Computed values

We ran r²SCAN on antiperovskite Fe$_3$SnC and found that its max. atomic moment is 2.20 Bohr magnetons, its spontaneous magnetization is 0.00 T, its absolute spin polarisation at the Fermi level is 0.0 % and its energy of the lowest non-ferromagnetic order relative to the ferromagnetic state is -63 meV per magnetic atom.
When MnFeSb in P4/nmm is calculated with r²SCAN, the max. atomic moment is 4.15 Bohr magnetons, the spontaneous magnetization is 0.00 T, the absolute spin polarisation at the Fermi level is 0.0 % and the energy of the lowest non-ferromagnetic order relative to the ferromagnetic state is -57 meV per magnetic atom.
We ran r²SCAN on hexagonal URuAl in P$\bar{6}$2m and found that its max. atomic moment is 1.90 Bohr magnetons, its spontaneous magnetization is 0.45 T, its absolute spin polarisation at the Fermi level is 16 % and its energy of the lowest non-ferromagnetic order relative to the ferromagnetic state is 30 meV per magnetic atom.
We ran r²SCAN on tetragonal Ti$_2$NiSn in P$\bar{4}$m2 (remark: the magnetic order is undecided) and found that its max. atomic moment is 0.89 Bohr magnetons, its spontaneous magnetization is 0.07 T and its absolute spin polarisation at the Fermi level is 39 %.
Measurements on Ni2MnSn (Fm-3m) find a saturation magnetisation of 0.754 T (full Heusler, approximate value). When Heusler Ni$_2$MnSn in Fm$\bar{3}$m is calculated with r²SCAN, the max. atomic moment is 3.84 Bohr magnetons, the spontaneous magnetization is 0.95 T, the absolute spin polarisation at the Fermi level is 22 % and the energy of the lowest non-ferromagnetic order relative to the ferromagnetic state is 83 meV per magnetic atom.
In experiments on FeSi (phase not stated), the saturation moment per atom is 0.1 μB (5 K, disordered alloy, per Fe atom, magnetisation measurements). When ε-FeSi is calculated with r²SCAN (remark: the magnetic order is undecided), the max. atomic moment is 1.20 Bohr magnetons, the spontaneous magnetization is 0.56 T and the absolute spin polarisation at the Fermi level is 82 %.
We ran r²SCAN on hexagonal Ca$_2$Fe$_{12}$P$_7$ in P$\bar{6}$ (remark: the magnetic order is undecided) and found that its max. atomic moment is 2.93 Bohr magnetons, its spontaneous magnetization is 0.15 T, its absolute spin polarisation at the Fermi level is 21 % and its energy of the lowest non-ferromagnetic order relative to the ferromagnetic state is -54 meV per magnetic atom.
We ran r²SCAN on trigonal EuGa$_2$H$_2$ in P$\bar{3}$m1 and found that its max. atomic moment is 6.68 Bohr magnetons, its spontaneous magnetization is 1.11 T, its absolute spin polarisation at the Fermi level is 62 % and its energy of the lowest non-ferromagnetic order relative to the ferromagnetic state is 11 meV per magnetic atom.
We ran r2SCAN+rVV10 on orthorhombic BaGa in Cmcm (remark: the magnetic order is undecided) and found that its max. atomic moment is 0.09 Bohr magnetons, its spontaneous magnetization is 0.07 T, its absolute spin polarisation at the Fermi level is 11 % and its energy of the lowest non-ferromagnetic order relative to the ferromagnetic state is 2.7 meV per magnetic atom.
We ran r²SCAN on orthorhombic V$_3$AlN in Cmcm and found that its max. atomic moment is 0.41 Bohr magnetons, its spontaneous magnetization is 0.00 T, its absolute spin polarisation at the Fermi level is 0.0 % and its energy of the lowest non-ferromagnetic order relative to the ferromagnetic state is -4.9 meV per magnetic atom.
We ran r2SCAN+rVV10 on trigonal FeOCl in P$\bar{3}$m1 and found that its max. atomic moment is 3.63 Bohr magnetons, its spontaneous magnetization is 0.00 T and its energy of the lowest non-ferromagnetic order relative to the ferromagnetic state is -198.8 meV per magnetic atom.
Measurements on BaCoO3 (P63/mmc) find an ordered moment of 0.53 μB (for Co, by neutron diffraction, on a powder). We ran r2SCAN+U on hexagonal BaCoO$_3$ (remark: the magnetic order is undecided) and found that its max. atomic moment is 0.97 Bohr magnetons, its spontaneous magnetization is 0.18 T and its energy of the lowest non-ferromagnetic order relative to the ferromagnetic state is 0.0 meV per magnetic atom.
When Mn3TlC in Pm-3m is calculated with r²SCAN, the max. atomic moment is 3.32 Bohr magnetons, the spontaneous magnetization is 0.00 T, the absolute spin polarisation at the Fermi level is 0.0 % and the energy of the lowest non-ferromagnetic order relative to the ferromagnetic state is -11 meV per magnetic atom.
We ran HSE06+D3 on rhombohedral NbBrCl in R$\bar{3}$ and found that its max. atomic moment is 0.20 Bohr magnetons, its spontaneous magnetization is 0.06 T and its energy of the lowest non-ferromagnetic order relative to the ferromagnetic state is 0.0 meV per magnetic atom.
When orthorhombic La$_3$Co$_4$Ge$_2$Si$_2$ in Immm is calculated with r²SCAN, the max. atomic moment is 1.46 Bohr magnetons, the spontaneous magnetization is 0.03 T and the absolute spin polarisation at the Fermi level is 12 %.
When Gd2Be2O5 in C2/c is calculated with r²SCAN, the max. atomic moment is 6.85 Bohr magnetons, the spontaneous magnetization is 0.00 T and the energy of the lowest non-ferromagnetic order relative to the ferromagnetic state is -3 meV per magnetic atom.
Experiment gives MnRhAs (P-62m) an ordered moment of 3.55 μB (for Mn, roughly, at 6 K, by neutron diffraction). When MnRhAs in P-62m is calculated with r²SCAN, the max. atomic moment is 3.94 Bohr magnetons, the spontaneous magnetization is 0.00 T, the absolute spin polarisation at the Fermi level is 0.0 % and the energy of the lowest non-ferromagnetic order relative to the ferromagnetic state is -15 meV per magnetic atom.
When tetragonal LuUSi in P4/nmm is calculated with r²SCAN, the max. atomic moment is 1.62 Bohr magnetons, the spontaneous magnetization is 0.10 T, the absolute spin polarisation at the Fermi level is 7 % and the energy of the lowest non-ferromagnetic order relative to the ferromagnetic state is -14 meV per magnetic atom.
When trigonal Gd$_3$CNBr in P3m1 is calculated with r²SCAN (remark: the magnetic order is undecided), the max. atomic moment is 7.05 Bohr magnetons, the spontaneous magnetization is 2.16 T, the absolute spin polarisation at the Fermi level is 26 % and the energy of the lowest non-ferromagnetic order relative to the ferromagnetic state is 1 meV per magnetic atom.
We ran r²SCAN on monoclinic La$_2$CuGaSi in C2/m and found that its max. atomic moment is 0.12 Bohr magnetons, its spontaneous magnetization is 0.04 T and its absolute spin polarisation at the Fermi level is 20 %.
We ran r²SCAN on trigonal Ba$_2$IrPt in P$\bar{3}$m1 (remark: the magnetic order is undecided) and found that its max. atomic moment is 0.27 Bohr magnetons, its spontaneous magnetization is 0.03 T, its absolute spin polarisation at the Fermi level is 27 % and its energy of the lowest non-ferromagnetic order relative to the ferromagnetic state is -0.4 meV per magnetic atom.
We ran r²SCAN on U2O2TeS in P4mm (remark: the magnetic order is undecided) and found that its max. atomic moment is 1.87 Bohr magnetons, its spontaneous magnetization is 0.40 T, its absolute spin polarisation at the Fermi level is 100 % and its energy of the lowest non-ferromagnetic order relative to the ferromagnetic state is 1 meV per magnetic atom.
When orthorhombic CrFeP$_2$ in Pmc2$_1$ is calculated with r²SCAN, the max. atomic moment is 1.58 Bohr magnetons, the spontaneous magnetization is 0.00 T, the absolute spin polarisation at the Fermi level is 0.0 % and the energy of the lowest non-ferromagnetic order relative to the ferromagnetic state is -27 meV per magnetic atom.
We ran r2SCAN+U on cubic Sr$_2$CuFeO$_6$ in Fm$\bar{3}$m and found that its max. atomic moment is 3.30 Bohr magnetons, its spontaneous magnetization is 0.00 T, its absolute spin polarisation at the Fermi level is 0.0 % and its energy of the lowest non-ferromagnetic order relative to the ferromagnetic state is -123 meV per magnetic atom.